First-principles data

With PET-OMat-S (machine-learned potential), we obtain for Cd4ZnSe5 [I-4m2] (+1.6% uniaxial strain along [001]) an average volume per atom of 29 Å3/atom.
Calculations on Ga2RuSc4Zn [R-3m] with PET-OMAD-S (machine-learned potential) yield a G_Hill of 41.71 GPa, an isotropic Young's modulus in the Voigt–Reuss–Hill (VRH) scheme of 109.3 GPa, an elastic stiffness coefficient c11 of 169.0 GPa, an elastic stiffness coefficient c12 of 66.53 GPa, an elastic stiffness coefficient c13 of 48.50 GPa and an elastic stiffness coefficient c33 of 196.0 GPa.
Calculations on S3SeVW [P3m1] with PBE+D3(BJ) yield a DOS within ~0.2 eV of E_F of 0.251 states/eV per atom, a spin polarisation near the Fermi level of -29.08 % and a maximum site-projected spin moment of 0.648 μ_B.
With revPBE+D3, we obtain for alpha-cesium chloride [Pm-3m] ((111) biaxial strain, ε_∥ = +1%, ε_⊥ = 0) a strain energy per atom of 1.056 meV atom⁻¹ and a mean in-plane normal stress in the tension-positive convention of 0.421 GPa.
Calculations on BaCaZr2O6 [P4/mmm] (at 4 GPa) with rigid-ion Morse (force field) yield an average volume per atom of 14 Å3/atom.
Calculations on Ni3PdSi4 [Pm] (under uniaxial strain of +1.2% in the [010] direction) with GFN1-xTB (tight binding) (remark: doubtful: it relaxed to a cell whose proportions differ from the given one's by over 8%) yield an average volume per atom of 14 Å3/atom.
With EAM (force field), we obtain for Co3PdNi3 [R3] a G_Hill of 60.87 GPa, an isotropic Young's modulus in the Voigt–Reuss–Hill (VRH) scheme of 163.2 GPa, an elastic stiffness coefficient c11 of 276.9 GPa, an elastic stiffness coefficient c12 of 129.7 GPa, an elastic stiffness coefficient c13 of 107.2 GPa and an elastic stiffness coefficient c33 of 295.7 GPa.
Calculations on NiSi (nickel monosilicide) [P6_3/mmc] with DFT-PBEsol yield a theoretical density of 5.789 g/cm³, a mean distance to the closest neighbouring atom of 2.333 Å, a unit cell dimension a of 3.480 Å, a cell parameter along the c axis of 4.747 Å and a minimum nearest-neighbour distance for Ni of 2.333 Å. As measured, NiSi (Pnma) has a density of 5.99 g/cm³.
Calculations on YAlO3 [R32] with MACE-MPA-0+D3(BJ) (machine-learned potential) yield a formation enthalpy of -3.3 eV atom⁻¹. As measured, YAlO3 (perovskite, Pnma) has a formation enthalpy of -1813.4 kJ/mol (298 K).
Calculations on Ta2O5 (tantalum pentoxide) [Pmm2] ((001) biaxial strain, ε = -1.6%) with DFT (LDA) yield a largest Ta–ligand distance in the first coordination shell of 2.235 Å and a relative change in the (001) interplanar spacing of 1.086 %.
Calculations on Ge3Si3N8 [Cc] (at 5 GPa) with DFT-PBE yield a theoretical lowest direct band-gap energy E_dir of 3.570 eV.
Calculations on a freestanding sheet of GaTe (gallium telluride) (biaxial in-plane strain ε = +1%) with DFT-PBEsol yield a mean distance to the closest neighbouring atom of 2.550 Å, a thickness excluding van der Waals radii of 5.402 Å, a shortest bond length from Ga to its first coordination sphere of 2.430 Å and a largest Ga–ligand distance in the first coordination shell of 2.688 Å.
With GW (G0W0 from PBE), we obtain for CaH2O2 [P-3m1] (+4.5% biaxial strain in the (0001) plane, other dimensions held) a theoretical bandgap of 6.4 eV.
With SCAN, we obtain for HfCoCuAl [Pmm2] a DOS within ~0.2 eV of E_F of 0.624 states/eV per atom and a ⟨v_F⟩ of 3.923 10⁵ m/s.
With PBE+D3, we obtain for LaOI (lanthanum oxyiodide) [P4/nmm] an average volume per atom of 26 Å3/atom. When it is measured, the volume is 26.12 Å³/atom (diffraction).
Calculations on ordered Ga0.25Al0.75N [R-3m] ((11-20) biaxial strain, ε = +1.5%) with MACE-MPA-0 (machine-learned potential) yield an average volume per atom of 9 Å3/atom.
Calculations on Al3GaO6 [Cm] (-1.5% biaxial strain in the (010) plane) with PET-MAD-S 1.6 (machine-learned potential) yield an average volume per atom of 9 Å3/atom.
With DFT (r2SCAN), we obtain for fcc cobalt an average volume per atom of 11 Å3/atom. In the lab, it shows a volume of 11.17 Å³/atom (diffraction).
With DFT-PBE, we obtain for CuRh2 [I4/mcm] a net spin moment of 0.6 Bohr magnetons per atom.
Calculations on delta′-Al3Li [Pm-3m] (sheared by +6.75% between the [001] and [110] axes) with rev-vdW-DF2 (remark: doubtful) yield a ⟨v_F⟩ of 11.44 10⁵ m/s.
Calculations on HgPb4S6Sn [P-3m1] with DFT (r2SCAN) yield a theoretical bandgap of 0.6 eV.
With r2SCAN+rVV10, we obtain for TaTi2Se6 [C2/m] an average volume per atom of 22 Å3/atom.
Calculations on SnSSe [Cm] with PBE+D3(BJ) yield an average volume per atom of 24 Å3/atom.
With SevenNet-l3i5+D3(BJ) (machine-learned potential), we obtain for Ca2GaO6Ta [I4/m] (remark: without LO-TO splitting) a maximum zone-center phonon frequency (no LO-TO splitting) of 836 cm^-1.
With vdW-DF, we obtain for sinoite (disilicon dinitride oxide) an average volume per atom of 12 Å3/atom. Experiment gives it a volume of 11.70 Å³/atom (diffraction).
With DFT-PBEsol, we obtain for Al6Cu2Ir [P2/m] an average volume per atom of 16 Å3/atom.
Calculations on AlP2 [P6/mmm] with DFT-PBE (remark: doubtful) yield a DOS within ~0.2 eV of E_F of 0.422 states/eV per atom.
Calculations on In2PAs [P-4m2] with GFN1-xTB (tight binding) yield an average volume per atom of 27 Å3/atom.
Calculations on ordered W0.75Mo0.25Se2 [Imm2] (under uniaxial strain of +1.5% in the [001] direction) with GFN1-xTB (tight binding) yield an electron band mass of 0.88 m0.
Calculations on RbAu (rubidium auride) [Pm-3m] ((001) biaxial strain, ε = -4.5%) with revPBE yield a theoretical bandgap of 0.0 eV.
With PBE+D3(BJ), we obtain for 1T-platinum ditelluride a theoretical density of 10.35 g/cm³, a mean distance to the closest neighbouring atom of 2.705 Å, a unit cell dimension a of 4.050 Å, a cell parameter along the c axis of 5.086 Å and a mean bond length between the Te site and its 3 nearest neighbours of 2.705 Å. Measurements on it find a density of 10.16 g/cm³ (moncheite) and a = 4.026, c = 5.221 Å (Cd(OH)2 type, 293 K, X-ray powder diffraction).
With SevenNet-l3i5 (machine-learned potential), we obtain for Cr4GaSe8 [F-43m] a formation enthalpy of -0.6 eV atom⁻¹.